First-principles data

intermetallic VTa8 (I4/mmm) by PET-OMAD-S (machine-learned potential) -> bulk modulus 175 GPa
low cristobalite (SiO2) by rigid-ion Morse (force field) -> bulk modulus 17 GPa; vs expt.: bulk modulus 16.4 GPa (α-cristobalite, 298 K, adiabatic, Voigt-Reuss-Hill average)
intermetallic LiPtPd2 (P4/mmm), on the lattice of MgPtPd2 by r2SCAN meta-GGA -> bulk modulus 108 GPa
intermetallic HfCuGa (P-62m) by r2SCAN meta-GGA -> bulk modulus 145 GPa
MnRu4Ge3 (I4/mmm) by r2SCAN meta-GGA -> bulk modulus 228 GPa
PbIn2O4 (lead indium oxide) (Fd-3m) by HSE06 hybrid DFT -> bulk modulus 132 GPa
BaCoO2H (P4/mmm) by DFT (PBEsol) -> bulk modulus 135 GPa
Ag2CoNiAl4 (P4mm) by r2SCAN meta-GGA -> bulk modulus 132 GPa
intermetallic TiTaIrRu5 (Pmm2) by r2SCAN meta-GGA -> bulk modulus 290 GPa
Zr2AgNiCu2In2 (P-4m2) by PET-OMat-S (machine-learned potential) -> bulk modulus 116 GPa
intermetallic Ta2Co3Cu (R-3m) by DFT (PBEsol) -> bulk modulus 258 GPa
AcMnTeO6 (P-31m) by SevenNet-0 (machine-learned potential) (remark: not the ground state) -> bulk modulus 88 GPa
Sn2C7Si (Cm) by PET-OMAD-S (machine-learned potential) -> bulk modulus 195 GPa
RbTl2TaSe4 (rubidium thallium tantalum selenide) (I-42m) by r2SCAN meta-GGA -> bulk modulus 19 GPa
intermetallic WPd12 (Im-3) by HSE06 hybrid DFT -> bulk modulus 163 GPa
La4SbP2S (P2/m) by r2SCAN meta-GGA -> bulk modulus 71 GPa
intermetallic Ag2Cu3 (I4/mmm) by PET-MAD-S 1.6 (machine-learned potential) -> bulk modulus 115 GPa
Ni3PdSn3 (Cm) by MACE-MPA-0 (machine-learned potential) -> bulk modulus 102 GPa
AuSi (gold silicide) (P6_3/mmc) by DFT (PBEsol) -> bulk modulus 124 GPa
LiTiIrSn (F-43m) by HSE06 hybrid DFT -> bulk modulus 165 GPa
Ag2InGaO4 (silver indium gallium oxide) (P-3m1) by SevenNet-0 (machine-learned potential) -> bulk modulus 117 GPa
C6F6 (P21/c) by r²SCAN+D3(BJ) -> bulk modulus 10 GPa
NaZnCoH6 (P312) by DFT (PBEsol) -> bulk modulus 43 GPa
intermetallic Nb2Ir3Ru3 (P-3m1) by DFT (PBEsol) -> bulk modulus 318 GPa
In2Ga2N3As (Pm) by PET-MAD-S 1.6 (machine-learned potential) -> bulk modulus 85 GPa
D022-type Ni3Al by r2SCAN meta-GGA -> bulk modulus 202 GPa; vs expt.: Ni3Al (Pm-3m): bulk modulus 165 GPa (powder, energy-dispersive XRD in diamond anvil cell)
NbMnNi2 (I4/mmm) by r2SCAN meta-GGA -> bulk modulus 175 GPa
WAs (P4/nmm), on the lattice of WSi by r2SCAN meta-GGA -> bulk modulus 336 GPa
intermetallic Y2PtZn (P4/mmm) by HISS -> bulk modulus 87 GPa
CrC (Fm-3m) by DFT-LDA (remark: doubtful) -> bulk modulus 385 GPa
Hf4Fe3Pt (P4/mmm) by r2SCAN meta-GGA -> bulk modulus 183 GPa
YbPt3B2 (P6/mmm) by PET-OMat-S (machine-learned potential) -> bulk modulus 210 GPa